DFT results

1. N3Nb2Zr in R32, rhombohedral, neutral zirconium vacancy (V_{Zr}), 48-atom simulation cell: r²SCAN near-Fermi-level density of states (DOS, window half-width ≈ 0.4 eV) 0.319 states/eV per atom
2. AsCa2Rh3 in R-3m, rhombohedral: HISS near-Fermi-level density of states (DOS, window half-width ≈ 0.4 eV) 0.351 states/eV per atom
3. anti-ThCr2Si2-type BiLa2O2: vdW-DF3-opt1 near-Fermi-level density of states (DOS, window half-width ≈ 0.4 eV) 0.173 states/eV per atom
4. D022 Al3V in I4/mmm, tetragonal, vanadium-site germanium (Ge_{V}), 1/9 substitution: vdW-DF2 near-Fermi-level density of states (DOS, window half-width ≈ 0.4 eV) 0.476 states/eV per atom
5. Ga3Nb2Pt in P63/mmc, hexagonal: r²SCAN near-Fermi-level density of states (DOS, window half-width ≈ 0.4 eV) 0.362 states/eV per atom
6. Ba2Al in I4/mmm: WC+SOC near-Fermi-level density of states (DOS, window half-width ≈ 0.4 eV) 0.925 states/eV per atom
7. L21 Co2GeMn, germanium-site zinc (Zn_{Ge}), 1/8 substitution: GGA-PBEsol near-Fermi-level density of states (DOS, window half-width ≈ 0.4 eV) 0.439 states/eV per atom, spin polarization P close to the Fermi level 66.96 %, M_tot per cell 38.03 μ_B, largest atomic spin magnetic moment 2.917 μ_B
8. CoMnPtZn in F-43m, cubic, neutral cobalt vacancy (V_{Co}), 32-atom simulation cell: r²SCAN near-Fermi-level density of states (DOS, window half-width ≈ 0.4 eV) 0.576 states/eV per atom, spin polarization P close to the Fermi level -33.54 %, M_tot per cell 40.01 μ_B, largest atomic spin magnetic moment 3.839 μ_B
9. Cs2Fe4Sb3P in Amm2: WC near-Fermi-level density of states (DOS, window half-width ≈ 0.4 eV) 0.785 states/eV per atom, spin polarization P close to the Fermi level -48.32 %, largest atomic spin magnetic moment 1.036 μ_B
10. AlCo2U2 in P4/mbm, tetragonal: GAM near-Fermi-level density of states (DOS, window half-width ≈ 0.4 eV) 2.522 states/eV per atom
11. InLa6Pb2 in P-62m, hexagonal: WC near-Fermi-level density of states (DOS, window half-width ≈ 0.4 eV) 1.416 states/eV per atom
12. AgAl6 in R-3m, rhombohedral, silver-site lead (Pb_{Ag}), 1/4 substitution: GGA-PBEsol near-Fermi-level density of states (DOS, window half-width ≈ 0.4 eV) 0.365 states/eV per atom
13. PtMn in P4/mmm: r²SCAN near-Fermi-level density of states (DOS, window half-width ≈ 0.4 eV) 0.383 states/eV per atom, largest atomic spin magnetic moment 3.792 μ_B [expt.: ordered moment = 4.3 μB (powder, for Mn, 295 K, neutron diffraction)]
14. Mg6In2Ga in P-62m, neutral C interstitial, 27-atom cell: HSE (remark: doubtful) near-Fermi-level density of states (DOS, window half-width ≈ 0.4 eV) 0.301 states/eV per atom
15. CaY3 in P-6m2, hexagonal, yttrium-site hafnium (Hf_{Y}) (next to 12 Y), 1/27 substitution: HSE near-Fermi-level density of states (DOS, window half-width ≈ 0.4 eV) 1.220 states/eV per atom
16. La2MnRh3Sb4 in C222: BLYP near-Fermi-level density of states (DOS, window half-width ≈ 0.4 eV) 0.585 states/eV per atom, spin polarization P close to the Fermi level -3.92 %, largest atomic spin magnetic moment 3.697 μ_B